DFT results

r2SCAN predicts that CuF3MnO [P21] has a maximum site-projected spin moment of 3.800 μ_B. HSE06 gives Fe2O5Sr2 [Pbcm] a maximum site-projected spin moment of 4.139 μ_B. As measured, Fe2O5Sr2 (Pnma) has an ordered moment of 4.5 μB (for Fe, 77 K). HSE06 predicts that C10H24N2NiO6 [C2] (at p = 4 GPa) has a maximum site-projected spin moment of 1.730 μ_B. TPSSh gives Mg4MnCd3S4Te4 [Cm] a maximum site-projected spin moment of 4.434 μ_B. r²SCAN+SOC gives Cs2NaFeI6 [P-3m1] a maximum site-projected spin moment of 3.812 μ_B and a largest magnitude of the atomic orbital moment μ_L of 0.097 μ_B. r²SCAN+SOC gives FeH3Na [P63/mmc] (up-down-up-down spin configuration) a maximum site-projected spin moment of 0.002 μ_B. HSE06 gives gamma-Ni2O4Si (under uniaxial strain of -1% in the [111] direction) a maximum site-projected spin moment of 1.713 μ_B, a strain-induced change in total energy of 0.868 meV atom⁻¹ and a stress along the uniaxial loading direction (positive for tension) of -2.819 GPa. In experiments on unstrained Ni2O4Si (Pnma), the ordered moment is 2.03 μB (for Ni, 2 K, neutron powder diffraction). r2SCAN predicts that GaMgNiO4 [Imma] (remark: doubtful: two programs disagree under PBEsol) has a maximum site-projected spin moment of 0.907 μ_B. rVV10 predicts that BrFeTe [R3m] (remark: not the ground state) has a maximum site-projected spin moment of 1.159 μ_B. LDA gives BiIn2FeO6 [R3] (remark: not the ground state) a maximum site-projected spin moment of 3.866 μ_B. HSE06 gives Mg2MnS8Sc3 [R-3m] (at p = 1 GPa) a maximum site-projected spin moment of 4.042 μ_B. HSE06 gives B2CrGaO6 [R-3] (under uniaxial strain of +0.75% in the [0001] direction) a maximum site-projected spin moment of 2.882 μ_B.